| compound | space group | case | theory | remark | result | expt. |
|---|---|---|---|---|---|---|
| L12 Ni3Fe | Pm-3m | - | MACE-MPA-0 (machine-learned potential) | - | bulk modulus B0 212 GPa | - |
| Co8Ge5Si3 | R3 | at 3 GPa | DFT (PBE) | - | unit-cell parameter a 6.399 Å; c 15.78 Å; theoretical density 8.180 g/cm³; mean nearest-neighbour (NN) spacing 2.335 Å; minimum first-shell distance around Co 2.313 Å; longest Co bond length in the first coordination shell 2.877 Å | - |
| trigonal ordered In0.5Ga0.5As | P3m1 | on the lattice of InGaSb2 | r²SCANh | doubtful: the k-mesh, or the interpolation on it, may be too coarse | computed lowest direct bandgap 0.210 eV | unstrained In0.5Ga0.5As (alloy, F-43m): band gap = 0.81 eV |
| monoclinic ordered W0.5Mo0.5S2 | Pm | - | PBE+D3(BJ) | - | computed E_gap 0.84 eV | W0.5Mo0.5S2 (alloy, P63/mmc): band gap = 1.4 eV (photoluminescence at ambient conditions) |
| RuSe2 | Pnnm | on the lattice of FeSe2 | DFT (PBE) | - | GH 93.53 GPa; modulus of elasticity (Hill average) 245.3 GPa; νH 0.311; longitudinal sound velocity vl (polycrystalline) 6.348 km/s; speed of sound (shear waves, polycrystal) 3.323 km/s | - |
| rhombohedral ordered Ge1.5Si1.5N4 | R-3m | - | DFT (PBEsol) | - | directional harmonic mean hole mass ⟨1/mh*⟩⁻¹ 0.824 m0; GH 205.4 GPa; modulus of elasticity (Hill average) 490.6 GPa; c11 584.5 GPa; c12 128.9 GPa | - |
| cubic Ca3SbN | Pm-3m | +2% uniaxial strain along [110], other dimensions held | PET-OMat-S (machine-learned potential) | - | strain energy per atom 3.333 meV/atom; σ (uniaxial, tension positive) 2.280 GPa | - |
| NaAuH2O2 | Pm | on the lattice of NaAgH2O2 | DFT (PBEsol) | - | mean density of states in a window of roughly ±0.2 eV centred on EF 0.121 states/eV per atom | - |
| Cu3Au-type PtCu3 | - | - | DFT (r2SCAN) | - | volume 12.6 Å³/atom | - |
| thiospinel ZnCr2S4 | - | -1.5% uniaxial strain along [001] | WC | - | net magnetization 0.86 Bohr magnetons per atom | unstrained ZnCr2S4 (Fd-3m): saturation moment per atom = 0.8571 μB (single crystal, in a saturating field, 1.5 K, pulsed-field magnetisation) |
| laihunite (Fe3Si2O8) | - | - | PBE+U | - | largest local magnetic moment (spin contribution) 4.320 Bohr magnetons | - |
| orthorhombic HfWO5 | Pmn2_1 | - | DFT (r2SCAN) | doubtful | directional harmonic mean hole mass ⟨1/mh*⟩⁻¹ 1.524 m0 | - |
| tetragonal ordered Cs1.5Rb0.5PtCl6 | P-4m2 | +6.75% shear strain between [001] and [100] | DFT (PBE) | doubtful | effective mass of electrons 0.99 m0 | - |
| tetragonal Cu2ZnGeTe4 | I-42m | - | DFT (PBEsol) | - | volume 26.6 Å³/atom | - |
| cubic Cd3Ge | Fm-3m | - | PW91 | doubtful | mean density of states in a window of roughly ±0.2 eV centred on EF 0.299 states/eV per atom; mean Fermi velocity ⟨vF⟩ 8.563 10⁵ m/s | - |
| cubic CaMgGe | F-43m | - | SevenNet-l3i5 (machine-learned potential) | - | volume 26.2 Å³/atom | - |
| tetragonal Ba3HfNb2O9 | P4/mmm | - | DFT (LDA) | - | mean density of states in a window of roughly ±0.4 eV centred on EF 0.172 states/eV per atom | - |
| Na4SnO3 | Cc | -0.8% biaxial strain in the (100) plane | MACE-MPA-0+D3(BJ) (machine-learned potential) | - | volume 16.2 Å³/atom | - |
| tetragonal BaTiO3 | P4mm | +1% uniaxial strain along [100], other dimensions held | optB86b-vdW | - | computed lowest direct bandgap 2.212 eV | unstrained BaTiO3 (tetragonal, P4mm): smallest direct gap = 3.05 eV (single crystal, 298 K, from k^2 extrapolation, optical absorption edge) |
| Al3As2Sb | P3m1 | - | PBE0 | - | computed lowest direct bandgap 1.986 eV | - |
| orthorhombic V8N5 | Cmmm | - | PET-OMat-S (machine-learned potential) | - | bulk modulus B0 258 GPa | - |
| orthorhombic ordered Hf0.25Zr0.25Ti0.5O2 | Pmm2 | at 2.5 GPa | PBE+U | - | computed E_gap 2.92 eV | - |
| trigonal ordered Hg0.5Zn0.5Se | P3m1 | - | DFT (PBEsol) | doubtful | GH 18.07 GPa; modulus of elasticity (Hill average) 48.97 GPa; c11 76.29 GPa; c12 45.48 GPa; c13 39.71 GPa; c33 106.1 GPa | - |
| rhombohedral ScInGaAlS6 | R3 | - | PBE0 | - | computed lowest direct bandgap 3.446 eV | - |